formula & symmetry & theory & remark & top optical phonon [cm⁻¹] & expt. \\
\hline
NdGaO$_3$ & Pnma & PBEsol, harmonic, on the crystal relaxed again in that & without LO-TO splitting & 668 & - \\
zinc-blende CuCl & F-43m & revPBE & without LO-TO splitting & 108 & highest zone-centre phonon 166 cm⁻¹ (4.2 K, inelastic neutron scattering) \\
Cs2HfF6 & P-3m1 & optB86b-vdW & without LO-TO splitting & 575 & - \\
covellite CuS & P63/mmc & DFT (LDA) & without LO-TO splitting & 456 & CuS (P63/mmc): highest zone-centre phonon 475 cm⁻¹ (film, Raman spectroscopy) \\
Al2W3O12 & Pbcn & PBE0 & without LO-TO splitting & 1081 & - \\
rock-salt NaCl & Fm-3m & revTPSS & without LO-TO splitting & 163 & NaCl (Fm-3m): highest zone-centre phonon 164 cm⁻¹ (film, far-infrared transmission) \\
zinc blende HgSe & - & PET-OMat, harmonic, on a structure that the potential relaxed and DFT didn't & without LO-TO splitting & 115 & highest zone-centre phonon 132 cm⁻¹ (far-infrared reflectivity) \\
rock salt LiCl & Fm-3m & PET-MAD, harmonic, on a structure that the potential relaxed and DFT didn't & without LO-TO splitting & 192 & LiCl (Fm-3m): highest zone-centre phonon 201 cm⁻¹ (film, far-infrared transmission) \\
NaCl-type SrS & - & revTPSS & without LO-TO splitting & 183 & zone-centre TO phonon 194 cm⁻¹ (NaCl type) \\
γ-CuBr & F-43m & vdW-DF2 & without LO-TO splitting & 92 & highest zone-centre phonon 135 cm⁻¹ (77 K, inelastic neutron scattering) \\
KF & Fm-3m & optB86b-vdW & without LO-TO splitting & 192 & highest zone-centre phonon 185.8 cm⁻¹ \\
AlTi$_4$N$_3$ MAX phase & - & revPBE+D3 & without LO-TO splitting & 642 & highest zone-centre phonon 592 cm⁻¹ (300 K, Raman scattering) \\
B1 MnO & - & rev-vdW-DF2 & without LO-TO splitting & 277 & highest zone-centre phonon 293.6 cm⁻¹ (rhombohedrally distorted rock salt, type-II antiferromagnetic, single crystal, 4.3 K, inelastic neutron scattering) \\
TmPO4 & I41/amd & LAK & without LO-TO splitting & 1063 & highest zone-centre phonon 1065 cm⁻¹ (single crystal, 295 K, polarised Raman scattering) \\
Na$_2$Ti$_3$O$_7$ & P2$_1$/m & DFT-HSE06 & without LO-TO splitting & 934 & - \\
spinel ZnFe$_2$O$_4$ & Fd-3m & RPBE & without LO-TO splitting & 578 & highest zone-centre phonon 647 cm⁻¹ (spinel, 300 K, Raman spectroscopy) \\
KV$_4$O$_{10}$ & Cmcm & BLYP & it relaxed far from the starting structure; without LO-TO splitting & 1023 & - \\
zinc blende ZnTe & - & SCAN & without LO-TO splitting & 178 & highest zone-centre phonon 177 cm⁻¹ (zinc blende, single crystal, 300 K, off-resonance Raman) \\
rock salt RbBr & Fm-3m & HSE06+D3 & without LO-TO splitting & 96 & RbBr (Fm-3m): highest zone-centre phonon 88 cm⁻¹ (film, far-infrared transmission) \\
Cs$_2$SO$_4$ & Pnma & revPBE+D3 & without LO-TO splitting & 1083 & - \\
fluorite-type SrF$_2$ & - & HSEsol & without LO-TO splitting & 290 & highest zone-centre phonon 383 cm⁻¹ (fluorite, 300 K) \\
EuF2 & Fm-3m & rVV10 & without LO-TO splitting & 279 & - \\
cubic AlSb & - & r2SCAN+rVV10 & without LO-TO splitting & 317 & highest zone-centre phonon 319 cm⁻¹ (infrared reststrahlen reflectivity) \\
rock salt CoO & Fm-3m & BLYP & without LO-TO splitting & 324 & highest zone-centre phonon 335.2 cm⁻¹ (295 K, infrared reflectivity) \\
wurtzite CdSe & P6$_3$mc & HSEsol & without LO-TO splitting & 191 & - \\
rock salt EuSe & - & BLYP & without LO-TO splitting & 114 & zone-centre TO phonon 127 cm⁻¹ (face centered cubic) \\
CsCl-type TlBr & - & rVV10 & without LO-TO splitting & 45 & zone-centre TO phonon 43 cm⁻¹ (table mostly at 300 K) \\
K$_4$Nb$_6$O$_{17}$ & Pna2$_1$ & MS2 & without LO-TO splitting & 914 & - \\
bismuthinite (Bi$_2$S$_3$) & - & MS2 & without LO-TO splitting & 302 & - \\
3R-CuFeO$_2$ & - & r2SCAN+rVV10 & without LO-TO splitting & 682 & highest zone-centre phonon 692 cm⁻¹ (delafossite 3R rhombohedral, single crystal, 300 K, polarized micro-Raman) \\
ZrS$_3$ & P2$_1$/m & revTPSS & it relaxed far from the starting structure; without LO-TO splitting & 521 & highest zone-centre phonon 530 cm⁻¹ (ZrSe3 type, Ag mode, S-S pair stretch, Raman) \\
211 MAX phase Ti$_2$AlC & - & revTPSS & without LO-TO splitting & 662 & - \\